Calculated properties

compound & space group & case & experimental value & theory & remark & result \\
\hline
rhombohedral Ga5Al2As3Sb4 & R3m & - & - & PBE & - & unit cell dimension a 4.268 angstrom; unit-cell parameter c 73.01 angstrom \\
orthorhombic Ru2CoCuAl2 (100) surface & Cmmm & 4.1 Å thin film & - & r2SCAN & - & work function 4.53 eV \\
orthorhombic GeSiO4 (100) surface & Cmmm & 9.2 Å thin film & - & HSE06@PBE & - & computed energy band gap 4.23 eV \\
2H-WTe2 & P63/mmc & sheet, 4 layers & - & rVV10 & doubtful & directionally averaged hole effective mass (harmonic mean) 0.415 m0 \\
rhombohedral HgZnSSe & R3m & chlorine-for-selenium substitution, 14.3% Cl substitution & - & PBE & - & unit cell dimension a 4.169 angstrom; unit-cell parameter c 20.55 angstrom; average bond length at the dopant site (4 nearest neighbors) 2.846 angstrom; lattice volume change on a per-atom basis 2.436 % \\
rhombohedral PbAs2Se2Te2 & R-3m & 2D form, 1-layer slab & - & LDA & - & average electron effective mass 0.08 m0 \\
L10 NiFe (110) surface & P4/mmm & 10.5 Å thin film & - & PBEsol & - & work function 4.72 eV \\
trigonal Ti3CN2 & P-3m1 & neutral carbon vacancy defect, calculated in a cell of 24 atoms & - & r2SCAN+D3(BJ) & - & near-Fermi-level density of states (DOS, window half-width ≈ 0.4 eV) 0.367 states/eV per atom \\
AlB2N3 & - & 2D form & - & r2SCAN & - & in-plane ⟨Y2D⟩ 196.4 N/m \\
diamond cubic silicon & Fd-3m & - & volume 20.02 Å³/atom (diffraction) & PBEsol & - & volume per atom 20.4 Å3/atom \\
IrNi2Cu & Pmmm & (110) surface, 6.4 Å film & - & PBE & - & mean nearest-neighbour distance 2.531 angstrom; height difference between the highest and lowest nuclei in the film 4.393 angstrom; smallest interatomic separation 2.478 angstrom \\
trigonal stannic oxide & P-3m1 & 2D form, thickness of 3 layers & bulk SnO2 (tetragonal, P42/mnm): band gap 3.6 eV & HSE06@PBE & - & computed energy band gap 3.61 eV \\
sinoite (disilicon dinitride oxide) & - & (110) slab, 4.7 Å thin film & - & PBE+D3(BJ) & - & E_vac − E_VBM 6.79 eV \\
tetragonal ZrTi2N2O (110) surface & I4mm & 10.9 Å thin film & - & BLYP & - & near-Fermi-level density of states (DOS, window half-width ≈ 0.2 eV) 0.453 states/eV per atom \\
trigonal GeSi2C2Sn & P3m1 & neutral germanium antisite on the silicon site (next to 4 C), calculated in a cell of 24 atoms & - & PBE & - & average nearest-neighbor outward relaxation at the defect site 0.098 angstrom; largest displacement of a host atom 0.109 angstrom \\
trigonal In3Ga3As5Sb & P3m1 & neutral arsenic vacancy defect (site 2 of 5), calculated in a cell of 48 atoms & - & r2SCAN & doubtful & total magnetization of the cell 0.494 μ_B; maximum atom-resolved spin moment 0.052 μ_B \\
rhombohedral SnSiGe2 (11-20) surface & R3m & slab thickness 8.2 Å, H-passivated & - & PBEsol & - & computed direct gap Eg,dir 1.080 eV \\
rhombohedral GeSi3 & R3m & antimony-for-silicon substitution (next to 3 Ge and 1 Si), biaxially strained by +4.5% in the (0001) plane ({111} in cubic notation), substituted fraction 1/21 & - & PBE & - & unit cell dimension a 4.096 angstrom; unit-cell parameter c 18.94 angstrom; average bond length at the dopant site (4 nearest neighbors) 2.672 angstrom; lattice volume change on a per-atom basis 0.299 % \\
orthorhombic ZrGeTe4 (110) surface & Cmc2_1 & 7.7 Å thin film & - & HSE06@PBE & - & EA 3.90 eV \\
tetragonal BaPd2P2 & P4/mmm & lanthanum-for-barium substitution, 25% La substitution & - & rSCAN & - & near-Fermi-level density of states (DOS, window half-width ≈ 0.4 eV) 0.294 states/eV per atom \\
Li2BiAsO6 & R3 & - & - & PBE & - & computed maximum bandgap in the neighbourhood of the Fermi energy 1.912 eV; computed electronic gap between occupied and empty levels 1.585 eV \\
monoclinic Ge2BiSbTe4Se & Cm & - & - & r2SCAN & doubtful: it includes the strain energy of another functional's geometry & excess enthalpy over a mechanical mixture of Cm Ge2BiSbTe5 and Cm Ge2BiSbSe5 -0.221 meV atom⁻¹ \\
antifluorite lithia (111) surface & - & 10.7 Å thin film & - & r2SCAN & - & EA 0.71 eV \\
orthorhombic In2Ga2As3N & Fmm2 & - & - & PBEsol & - & formation energy -0.16 eV atom⁻¹ \\